Simulation summary

Tl2Ag2HgZn3As4Se12 (P1); HSE06; calculated minimum vertical gap between the valence and conduction bands 2.19 eV
LaAcTc2O10 (P-4m2); HSE06; calculated minimum vertical gap between the valence and conduction bands 3.10 eV; calculated electronic band gap Eg with SOC included 2.86 eV
ordered GeSe0.5S0.5 (P21/m); HSE06; calculated minimum vertical gap between the valence and conduction bands 1.60 eV; calculated electronic band gap Eg with SOC included 1.41 eV [observed: GeSe0.5S0.5 (alloy, Pnma): smallest direct gap = 1.38 eV (polarised absorption and photoreflectance), band gap = 1.28 eV (optical absorption)]
ErLuO2(O2) (Cm); HSE06 (remark: 4f levels left out); calculated minimum vertical gap between the valence and conduction bands 6.00 eV
BeCo2O4 (Imma); r²SCAN; calculated minimum vertical gap between the valence and conduction bands 0.74 eV
MgSi5P2 (P-4m2); HSE06; calculated minimum vertical gap between the valence and conduction bands 0.88 eV
BaPbSi2O6 (Cmcm); HSE06; calculated minimum vertical gap between the valence and conduction bands 5.61 eV; calculated electronic band gap Eg with SOC included 4.95 eV
Rb8Ta6O19 (I4/m); r²SCAN; calculated minimum vertical gap between the valence and conduction bands 4.20 eV
HgTi2O5 (P-1); r2SCANh; calculated minimum vertical gap between the valence and conduction bands 4.05 eV; calculated electronic band gap Eg with SOC included 3.84 eV; crystal density 6.19 g cm⁻³; E_compound − E_competing phases -6 meV atom⁻¹
Cs2Hf3Ge3TeO16 (Cm); r2SCANh; calculated minimum vertical gap between the valence and conduction bands 5.32 eV; crystal density 4.24 g cm⁻³
B2OS2 (Cmc21); HSE06; calculated minimum vertical gap between the valence and conduction bands 4.60 eV; crystal density 2.65 g cm⁻³; E_compound − E_competing phases 143 meV atom⁻¹
orthorhombic germanium selenide; HSEsol; calculated minimum vertical gap between the valence and conduction bands 1.28 eV; crystal density 5.60 g cm⁻³; E_compound − E_competing phases 23 meV atom⁻¹ [observed: smallest direct gap = 1.15 eV (single crystal, room-temperature absorption), density = 5.6 g/cm³ (orthorhombic, 298 K)]
MnInAlS4 (I-4); HSE06; calculated minimum vertical gap between the valence and conduction bands 3.28 eV
RuAsSe (P21/c); HSE06; calculated minimum vertical gap between the valence and conduction bands 2.05 eV
MgZr4N6 (C2); HSE06; calculated minimum vertical gap between the valence and conduction bands 1.88 eV; crystal density 5.61 g cm⁻³
HfTiO4 (C2/c); HSE06; calculated minimum vertical gap between the valence and conduction bands 4.91 eV; calculated electronic band gap Eg with SOC included 4.82 eV [observed: HfTiO4 (orthorhombic, Pbcn): optical gap = 3.42 eV (film, annealed, indirect allowed transition, XPS Hf:Ti 0.38:0.62, optical absorption)]
tetragonal lanthanum niobate; HSE06; calculated minimum vertical gap between the valence and conduction bands 5.85 eV; calculated electronic band gap Eg with SOC included 5.77 eV [observed: LaNbO4 (monoclinic fergusonite, C2/c): band gap = 4.35 eV (powder, UV-vis diffuse reflectance)]
MnPd2F6 (C2/m); r2SCANh; calculated minimum vertical gap between the valence and conduction bands 2.16 eV; crystal density 5.13 g cm⁻³; E_compound − E_competing phases 50 meV atom⁻¹
(NO)(PF6) (Pc); HSE06; calculated minimum vertical gap between the valence and conduction bands 4.84 eV
LiAlGeSi6As2 (P3m1); HSE06; calculated minimum vertical gap between the valence and conduction bands 0.38 eV
Be4TeO7 (P63mc); HSE06; calculated minimum vertical gap between the valence and conduction bands 4.65 eV; calculated electronic band gap Eg with SOC included 4.66 eV
Ca3CdTe2Br4 (R3m); HSE06+D3; calculated minimum vertical gap between the valence and conduction bands 2.75 eV; crystal density 4.44 g cm⁻³; E_compound − E_competing phases 42 meV atom⁻¹
K2BC3F (Pmm2); HSE06; calculated minimum vertical gap between the valence and conduction bands 1.20 eV; crystal density 2.45 g cm⁻³; E_compound − E_competing phases 56 meV atom⁻¹
Tl4In8SnSi2Te19 (C2); HSE06; calculated minimum vertical gap between the valence and conduction bands 1.36 eV
LiGaSi5As6 (P31m); HSE06; calculated minimum vertical gap between the valence and conduction bands 1.75 eV
PbSc2O4 (Pnma); r2SCANh; calculated minimum vertical gap between the valence and conduction bands 4.00 eV; calculated electronic band gap Eg with SOC included 3.30 eV; crystal density 6.73 g cm⁻³; E_compound − E_competing phases 89 meV atom⁻¹
CdGa4P4S (R3m); r²SCAN; calculated minimum vertical gap between the valence and conduction bands 1.89 eV
LiRhTiO4 (Imma); r²SCAN; calculated minimum vertical gap between the valence and conduction bands 1.38 eV
arsenic trisulfide (R3c); HSE06; calculated minimum vertical gap between the valence and conduction bands 2.28 eV [observed: As2S3 (phase not stated): smallest direct gap = 2.9 eV (single crystal, optical absorption and reflectivity)]
CaLa2CeN4 (C2/m); HSE06; calculated minimum vertical gap between the valence and conduction bands 1.69 eV
Pb4CuSe4Br (P3m1); HSE06; calculated minimum vertical gap between the valence and conduction bands 1.15 eV; crystal density 7.52 g cm⁻³; E_compound − E_competing phases 23 meV atom⁻¹
hafnium pyroarsenate (P63/m); HSE06; calculated minimum vertical gap between the valence and conduction bands 6.24 eV; crystal density 4.21 g cm⁻³; E_compound − E_competing phases 23 meV atom⁻¹